Q: What does r2SCAN+rVV10 give for InSe (indium selenide) (No. 164)?
A: The mean atomic volume is 29.5 Å3/atom.

Task: estimate the DFT-PBEsol result for Mo2N (molybdenum nitride) (No. 141).
Answer: mean atomic volume 11.8 Å3/atom
Experimentally, Mo2N (I41/amd) has a volume of 11.76 Å³/atom (diffraction).